Simulation summary

ZrGeO4 [Cmmm]; DFT-PBE (remark: without LO-TO splitting); top zone-centre optical mode: 757 cm⁻¹ [expt.: ZrGeO4 (I41/a): highest zone-centre phonon = 802 cm⁻¹ (powder, Raman spectroscopy)]
ZrPtS4 [P2/m], +6.75% shear strain between [010] and [001]; MACE-MPA-0+D3(BJ) (machine-learned potential); E_strained − E_unstrained: 6.585 meV/atom; shear stress component: 1.537 GPa
Ta2O5 [I4/mmm]; DFT-PBEsol; ρ_calc: 5.551 g/cc; a-axis lattice constant: 5.251 Å; lattice parameter c: 9.588 Å [expt.: Ta2O5 (rhombic): density = 8.2 g/cm³]
BaZnF4 [R-3m]; PBE+D3(BJ); mean atomic volume: 15 Å3/atom [expt.: BaZnF4 (Cmc21): volume = 14.79 Å³/atom (10 K, diffraction)]
SiGeP2O [P21]; DFT (r2SCAN); ρ_calc: 3.096 g/cc; mean nearest-neighbour (NN) spacing: 1.917 Å; a-axis lattice constant: 5.971 Å; unit-cell parameter b: 5.940 Å; lattice parameter c: 6.046 Å; angle between the a and c axes of the conventional cell: 116.7 deg
KNiO2 [I-42d]; DFT-PBE; total magnetic moment per atom: 0.0 μB/atom
PbFe2SnO6 [Fm-3m]; DFT (LDA); total magnetic moment per atom: 0.7 μB/atom
WMo3Se8 [Pmm2]; DFT (r2SCAN) (remark: doubtful: it includes the strain energy of another functional's geometry); formation enthalpy: -0.7 eV per atom
RuNiCu4Al6 [P2/m]; DFT (LDA); formation enthalpy: -0.3 eV per atom
Al2PAs [P-4m2], P-4m2 order with 67% unlike pairs; GFN1-xTB (tight binding); total energy minus that of the P-4m2 configuration in which 22% of pairs are unlike: -13.10 meV/atom
anticotunnite Cs2Se, initially P21/c; DFT (r2SCAN); ΔE (vs. Fdd2 phase): -66.22 meV/atom
LaTaO4 [P-4m2]; DFT (r2SCAN) (remark: doubtful: it includes the strain energy of another functional's geometry); formation enthalpy: -3.2 eV per atom
GeTiO3 [Amm2]; DFT (LDA); m_e*: 0.93 m0
MoPb2 [P6_222]; DFT-PBEsol (remark: without LO-TO splitting); top zone-centre optical mode: 156 cm⁻¹
HfTe2 [P-3m1]; DFT-PBE; DOS near E_F (about ±0.2 eV): 0.301 states/eV per atom; average Fermi velocity: 5.088 10⁵ m/s
Mn2Co4HgGe [R-3m]; SevenNet-l3i5 (machine-learned potential); bulk modulus K: 189 GPa